Simulation summary

At the MACE-MPA-0 (machine-learned potential) level, a neutral missing O atom (VO) (site 5 of 5) in triclinic CaGe<sub>2</sub>O<sub>5</sub> (relative to the pure elements, supercell of 32 atoms) (remark: doubtful) shows a defect formation energy of 3.91 eV.
According to GGA-PBEsol, the (100) facet of LiMgAs [P4/nmm] (11.8-Å-thick slab) has a mean distance to the nearest neighbour of 2.557 Å, a distance between the film's outermost nuclei of 10.27 Å and a shortest distance between two atoms of 2.459 Å.
At the HSEsol level, the (11-20) facet of Al<sub>4</sub>PAs<sub>2</sub>Sb [R3m] (4.1-Å-thick slab) shows a calculated smallest direct gap of 2.602 eV.
According to PET-OMat-S (machine-learned potential), a neutral Hf vacancy in Co2HfSi2 [I4/mmm] (25-atom cell, from the pure elements) has a defect formation energy of 3.82 eV.
According to GGA-PBE, CoNiSi<sub>4</sub> [P4/mmm] has an energy of formation of -0.44 eV per atom.
According to r²SCAN, an Au dopant on a Mg site (AuMg) (site 3 of 3) in Mg<sub>7</sub>ZnO<sub>8</sub> [Cmmm] (7.14% Au doping) has a calculated widest gap near the Fermi level of 1.308 eV and a calculated gap between filled and empty levels of 0.936 eV.
According to MACE-MPA-0 (machine-learned potential), MgZn<sub>3</sub>Si<sub>4</sub>O<sub>12</sub> [C2] has an elastic Debye temperature of 539.4 K.
At the AM05 level, a sheet of Ga2BiSbTe6 (remark: doubtful: the cell and its end members may not have kept one structure) shows an energy of mixing from Bi3SbTe6 and Ga3SbTe6 as such sheets of 25.41 meV/atom.
At the GGA-PBE level, the (110) facet of W<sub>2</sub>MoSi<sub>6</sub> [Fmmm] (5.9-Å-thick slab) shows a work function of 4.84 eV.
At the GGA-PBE level, Li<sub>8</sub>SO<sub>3</sub> [Pm-3m] shows a density of 1.877 g/cm³, a mean distance to the nearest neighbour of 2.111 Å, a lattice constant a of 4.931 Å, a mean distance from O to its 8 nearest neighbours of 2.098 Å and a mean distance from S to its 8 nearest neighbours of 2.257 Å.
According to GGA-PBE, the (11-20) facet of MgZnO<sub>2</sub> [P-6m2] (7.0-Å-thick slab) has a calculated smallest direct gap of 2.388 eV. As measured, MgZnO2 (alloy, P63mc) has a band gap of 4.5 eV (film).
At the GGA-PBE level, the (001) surface of ScAlO3 perovskite [Pnma] (7.5 Å film) shows a mean distance to the nearest neighbour of 1.926 Å, a distance between the film's outermost nuclei of 6.668 Å and a shortest distance between two atoms of 1.844 Å.
According to PET-OMAD-S (machine-learned potential), the (100) facet of Pb<sub>4</sub>SnS<sub>5</sub> [I4/mmm] (6.3-Å-thick slab) has a surface energy of 0.62 J/m².
According to PBEsol+U, a neutral missing Mn atom (VMn) in MnSe [R-3m] (supercell of 28 atoms) (remark: doubtful: the moment doesn't fit the electron count, so bands are partly filled on this k-mesh) has a net spin moment of the cell of 3.718 μB and a largest spin moment on one atom of 4.495 μB.
According to MACE-MPA-0 (machine-learned potential), the (001) surface of diamond cubic Si [Fd-3m] (10.9 Å film, hydrogen-capped) has a surface energy relative to the bulk and H2 molecules of 0.526 J/m².
According to PBEsol+D3, Br substituting for Se (next to 6 Sb) in BiSb3Se3Te3 [Cm] (1 in 9) (remark: doubtful: it includes the strain energy of another functional's geometry) has a substitution energy of -0.15 eV.
At the WC level, a sheet of LaYC2I2 [Cm] (1 layer) (remark: doubtful: it includes the strain energy of another functional's geometry) shows an energy of formation of -1.02 eV per atom.
At the optB88-vdW level, rucklidgeite (PbBi<sub>2</sub>Te<sub>4</sub>) [R-3m] shows a volume of 36.8 Å³ per atom.
According to GGA-PBEsol, Ge<sub>2</sub>Si [I-4m2] has a calculated widest gap near the Fermi level of 0.434 eV and a calculated gap between filled and empty levels of 0.434 eV.
At the GGA-PBE level, the (001) surface of AuCuIn [Cmcm] (11.3 Å film) shows a work function of 4.53 eV.
According to PBE+D3(BJ), a two-dimensional structure of Al<sub>5</sub>InGa<sub>2</sub>Se<sub>8</sub> has a mean electron mass of 0.54 electron masses.
At the revPBE+D3(BJ) level, a Bi dopant on a Se site (BiSe) in wurtzite ZnSe ((0001)-oriented, in-plane biaxial strain of +0.75%, 1 of 18 sites doped) (remark: doubtful: the moment doesn't fit the electron count, so bands are partly filled on this k-mesh) shows a net spin moment of the cell of 0.777 μB and a largest spin moment on one atom of 0.141 μB.
According to GGA-PBEsol, an As dopant on an O site (AsO) (next to 5 Mg and 1 Zn) in Mg<sub>4</sub>ZnO<sub>5</sub> [C2/m] (on 1 of 15 sublattice sites) has a lattice constant a of 10.10 Å, a lattice constant b of 3.117 Å, a lattice constant c of 7.541 Å, a mean distance from the doped site to its 6 nearest neighbours of 2.392 Å and a change in volume per atom of 8.472 %.
According to PBE0, a N dopant on an O site (NO) (site 2 of 3) in Ta<sub>2</sub>O<sub>5</sub> [Cmmm] (20% N doping) (remark: doubtful: the moment doesn't fit the electron count, so bands are partly filled on this k-mesh) has a calculated widest gap near the Fermi level of 0.744 eV, a calculated gap between filled and empty levels of 0.000 eV, a net spin moment of the cell of 0.556 μB and a largest spin moment on one atom of 0.372 μB. Experiment gives undoped Ta2O5 (phase not stated) a band gap of 4.2 eV (300 K).